Compound & Space group & System & observed & Theory & Calculated band gap [eV] \\
\hline
ordered Cd0.5Zn0.5GeSb2 & I-4, No. 82 & on the lattice of CdZnSn2Sb4 & - & AM05 & 0.00 \\
Rb2PtSe2 (rubidium platinum selenide) & Immm, No. 71 & - & - & B3LYP & 2.34 \\
fluorite-type LuH2 & Fm-3m & +1.5% shear strain between [001] and [110] & unstrained LuH2 (Fm-3m): band gap 0 eV (a metal, no gap) & HSE & 0.00 \\
BaAl2O4 & P6322 & +3% uniaxial strain along [0001] & unstrained BaAl2O4 (P63): band gap 5.8 eV (approximate) & HSE & 5.61 \\